Simulation summary

When tetragonal ordered CaTe0.5Se0.5 [P4/nmm, tetragonal] is calculated with PBEsol+SOC (remark: doubtful: it includes the strain energy of another functional's geometry), the formation energy is -1.82 eV per atom. When cubic CuCo [Pm-3m, cubic] is calculated with LDA (remark: doubtful: it includes the strain energy of another functional's geometry), the formation energy is 0.29 eV per atom. We ran MACE-MPA-0 (machine-learned potential) on monoclinic MoTa3Hf2C6 [Cm, monoclinic] and found that its volume is 11.5 Å³ per atom. When α-cristobalite GeO2 [P41212] is calculated with SevenNet-l3i5+D3(BJ) (machine-learned potential), the volume is 14.6 Å³ per atom. When GeO2 (P42/mnm) is measured, the volume is 9.26 Å³/atom (diffraction). We ran PBE on orthorhombic Pb2TaSc [Amm2, orthorhombic] and found that its density of states within about 0.4 eV of the Fermi level is 0.729 states/eV per atom. We ran PBEsol on cubic sodium yttrium chloride (Na3YCl6) [Fm-3m, cubic] and found that its formation energy is -1.92 eV per atom. We ran LDA on tetragonal In2SbBi [P4mm, tetragonal] ((110) biaxial strain, ε = +1.2%) (remark: doubtful) and found that its density of states within about 0.2 eV of the Fermi level is 0.274 states/eV per atom and its energy relative to the unstrained cell is 1.651 meV/atom. When an atomically thin sheet of FeCa2O3Cl (strained +2% along both in-plane axes) is calculated with r2SCAN, the largest spin moment on one atom is 3.971 μB. We ran r2SCAN+D3(BJ) on hexagonal zirconium tribromide (ZrBr3) [P63/mcm, hexagonal] ((11-20) biaxial strain, ε = +0.8%) and found that its energy relative to the unstrained cell is 0.552 meV/atom and its mean in-plane stress, positive in tension is 0.430 GPa. We ran PET-OMAD-S (machine-learned potential) on monoclinic MoWGe2Si2 [Cm, monoclinic] and found that its bulk modulus is 193 GPa. When rhombohedral ordered AlP0.875As0.125 [R3m, rhombohedral] (+1.5% (0001) biaxial strain, out-of-plane dimension fixed) is calculated with PBE, the mean distance to the nearest neighbour is 2.402 Å, the shortest distance from As to its first shell of neighbours is 2.457 Å and the longest distance from As to its first shell of neighbours is 2.488 Å. We ran revPBE on cubic STO and found that its calculated smallest direct gap is 2.182 eV. Measurements on it find a smallest direct gap of 3.75 eV (cubic perovskite, Γ-Γ).